DFT results

When Al incorporated on the Ge sublattice (site 2 of 3) in ZrNi6Ge6 (#162) (substituted fraction x = 1/18) is calculated with SOGGA, the electronic density of states near the Fermi level (within about 0.4 eV) is 0.642 states/eV per atom. We ran mBEEF on a (010)-cut slab of TiNiCu2 (≈8-Å-thick layer, indices in the ordered crystal's lattice basis) and found that its electronic density of states near the Fermi level (within about 0.2 eV) is 0.694 states/eV per atom. We ran DFT (LDA) on the (100) surface of VW2GeSi5 (Fmm2) (9.0 Å film) and found that its electronic density of states near the Fermi level (within about 0.2 eV) is 0.721 states/eV per atom. When a neutral Ni-on-Zr antisite defect (6-fold site) in Zr10NiSnSb4 (#5) (relative to the pure elements, supercell of 32 atoms) is calculated with PET-OMat-S (machine-learned potential), the E_f is 1.01 eV. We ran DFT (LDA) on a neutral Se-site vacancy (next to 1 Ta and 2 W) in a sheet of TaWS2Se2 (relative to the pure elements, supercell of 36 atoms) (remark: doubtful: it includes the strain energy of another functional's geometry) and found that its E_f is 2.72 eV. We ran DFT (LDA) on Lu incorporated on the vanadium sublattice in B2 VRu (#221) (substituted fraction x = 1/16) (remark: doubtful) and found that its electronic density of states near the Fermi level (within about 0.4 eV) is 1.446 states/eV per atom. We ran DFT (r2SCAN) on a neutral interstitial O atom in MnCr2Se4 (#227) (28-atom supercell) and found that its total spin moment per cell is 44 Bohr magnetons and its largest atomic spin magnetic moment is 4.337 Bohr magnetons. We ran hybrid DFT (HSE06) on a neutral Sb-on-As antisite defect (site 5 of 6) in In8PAs6Sb (#8) (relative to the pure elements, supercell of 32 atoms) (remark: doubtful: it includes the strain energy of another functional's geometry) and found that its E_f is 0.39 eV. We ran WC on a (110)-cut slab of Zr3Fe2Cu (approx. thickness 9 Å, Ag instead of the outermost Cu) and found that its electronic density of states near the Fermi level (within about 0.2 eV) is 0.861 states/eV per atom. We ran DFT (r2SCAN) on a neutral interstitial B atom in Ti3GaN2 (#194) (48-atom supercell) and found that its largest displacement of a host atom is 0.470 angstrom. When In incorporated on the Al sublattice (next to 6 Al, 3 Co, 2 Ni and 3 Rh) in RhCoNiAl3 (#156) (In doping level: 16.7%) is calculated with DFT (LDA), the electronic density of states near the Fermi level (within about 0.4 eV) is 0.579 states/eV per atom, the electron spin polarization in an energy window around EF is -1.05 % and the largest atomic spin magnetic moment is 0.328 Bohr magnetons. We ran hybrid DFT (HSE06) on P incorporated on the Sn sublattice in Sr2SnO4 (#64) (P doping level: 16.7%) and found that its calculated largest energy gap near the Fermi level is 3.947 eV and its calculated energy gap between occupied and unoccupied states is 0.000 eV. When undoped Sr2SnO4 (Cmce) is measured, the optical gap is 4.6 eV (roughly, at an unstated temperature, by optical absorption).